Calculated properties

crystal & space group & system & functional & remark & result & observed \\
\hline
Ge$_{4}$N$_{4}$OS & Cm, no. 8 & uniaxial strain ε = -1% along [010] & PBE+D3 & - & conduction-band effective mass 0.30 m0 & - \\
Ni$_{3}$Fe$_{9}$C$_{5}$ & P$\bar{6}$2m, no. 189 & - & PBE & - & highest spin magnetic moment among all atomic sites 1.590 μB & - \\
PtSn$_{3}$S$_{8}$ & - & isolated sheet & WC & - & electron affinity χ 4.97 eV & - \\
VMgAsO$_{6}$ & Cm, no. 8 & 1.5 GPa & r²SCAN & - & average volume per atom 10.8 Å3/atom & - \\
Ag$_{3}$Mg & I4/mmm, no. 139 & - & PW91 & - & calculated bandgap energy 0.00 eV & - \\
L12 Al$_{3}$Sc & - & - & LDA & - & average volume per atom 16.4 Å3/atom & - \\
Co$_{2}$RuTa$_{3}$Si$_{3}$ & Pmma, no. 51 & - & PBE & - & formation energy -0.46 eV/atom & - \\
Ni$_{2}$PI & Cm, no. 8 & +3.6% (001) biaxial strain & PET-MAD-S 1.6 (machine-learned potential) & - & strain energy per atom 28.70 meV per atom; mean in-plane stress (negative in compression) 7.048 GPa & - \\
gamma-GaSe & - & -1% (0001) biaxial strain & PBE0@PBE & doubtful: the step to a band edge, which was taken from another method's bands, may not hold here & calculated bandgap energy 2.28 eV & unstrained GaSe (R3m): band gap 2.0 eV \\
GeSi$_{2}$O$_{6}$ & C2, no. 5 & - & HSE06 & - & calculated bandgap energy 6.31 eV & - \\
ZnPb4SSe4 & I4mm & - & rev-vdW-DF2 & - & average volume per atom 27.2 Å3/atom & - \\
TiCrCN & Pmmm, no. 47 & - & MACE-MPA-0 (machine-learned potential) & - & average volume per atom 8.9 Å3/atom & - \\
ZrHf$_{4}$C$_{4}$O & R3m, no. 160 & - & MACE-MPA-0 (machine-learned potential) & - & average volume per atom 12.5 Å3/atom & - \\
ZrHfN & Pm, no. 6 & -1.5% (001) biaxial strain & r²SCAN & - & average volume per atom 15.5 Å3/atom & - \\
tausonite (TiSrO$_{3}$) & - & +2% [001] uniaxial strain, lateral dimensions fixed & vdW-DF & without LO-TO splitting & highest phonon wavenumber at q = 0 (without LO–TO splitting) 487 cm^-1 & unstrained TiSrO3 (cubic perovskite, Pm-3m): highest zone-centre phonon 544 cm⁻¹ (single crystal, 300 K, infrared ellipsometry) \\
NiCoRuCu & F$\bar{4}$3m, no. 216 & - & PET-OMat-S (machine-learned potential) & - & average volume per atom 12.0 Å3/atom & - \\
HgBa$_{2}$H$_{6}$ & I4/mmm, no. 139 & - & PET-OMAD-S (machine-learned potential) & - & lowest optical phonon frequency at Γ (imaginary shown as negative) -196.8 cm^-1 & - \\
CuAu-ordered Ga2AsP & P-4m2 & - & GFN1-xTB (tight binding) & - & average volume per atom 23.2 Å3/atom & - \\
Mo$_{3}$WS$_{6}$Se$_{2}$ & P3m1, no. 156 & +3% (0001) biaxial strain & PBE+D3(BJ) & - & (0001) out-of-plane strain -1.057 % & - \\
Sn$_{8}$CuAu & C222, no. 21 & - & revPBE & doubtful: it includes the strain energy of another functional's geometry & formation energy 0.00 eV/atom & - \\
BiSb$_{2}$Te$_{3}$ & P3m1, no. 156 & - & PBE+D3(BJ) & - & formation energy -0.15 eV/atom & - \\
rhombohedral TiBaO$_{3}$ & R3m, no. 160 & uniaxial strain ε = -0.8% along [0001] & revPBE & - & calculated minimum vertical band gap 2.645 eV & unstrained TiBaO3 (tetragonal, P4mm): smallest direct gap 3.13 eV (single crystal, 298 K, from k^2 extrapolation, optical absorption edge) \\
Mo$_{2}$WS$_{6}$ & - & isolated sheet, biaxial in-plane strain ε = +2.4% & revPBE & - & electron affinity χ 4.31 eV & - \\
AlGaZnO$_{4}$ & R3m, no. 160 & +2.25% shear, axes [11$\bar{2}$0] and [1$\bar{1}$00] & PBEsol & doubtful & direction-averaged hole mass m$_{h}$ (harmonic mean) 1.260 m0 & - \\
K3TeF & Pm-3m & +2.4% biaxial strain in the (001) plane, other dimensions held & PBE & - & conduction-band effective mass 0.28 m0 & - \\
FeScLa$_{2}$O$_{6}$ & P4/mmm, no. 123 & fixed La$_{2}$ScAlO$_{6}$ cell & PBEsol & - & near-Fermi-level density of states (DOS, window half-width ≈ 0.2 eV) 0.361 states/eV per atom; spin polarization near the Fermi level -76.06 %; highest spin magnetic moment among all atomic sites 2.132 μB & - \\
Fe2PtPdNi4 & Pmmm & - & WC & - & calculated bandgap energy 0.00 eV & - \\
ordered AlP$_{0.4}$As$_{0.6}$ & R3m, no. 160 & - & PBE+D3(BJ) & - & polycrystalline transverse sound velocity 3.713 km/s; Debye characteristic temperature from elastic data 439.8 K & - \\
GeC$_{3}$Si$_{6}$ & Cm, no. 8 & +1% (001) biaxial strain & PBEsol & - & maximum first-shell C–neighbour separation r$_{max}$ 2.038 Å; (001) out-of-plane strain -0.716 % & - \\
ordered Hf$_{0.6}$Zr$_{0.4}$S$_{2}$ & - & isolated sheet, uniaxial ε = +1.5% along the shortest lattice translation & RPBE & - & direction-averaged hole mass m$_{h}$ (harmonic mean) 0.265 m0 & - \\
Zr$_{2}$NbO$_{6}$ & I4/mmm, no. 139 & +2.4% (110) biaxial strain & PBEsol & - & (110) out-of-plane strain -1.157 % & - \\
rock-salt ZrN & Fm-3m & - & PW91 & - & near-Fermi-level density of states (DOS, window half-width ≈ 0.2 eV) 0.343 states/eV per atom & - \\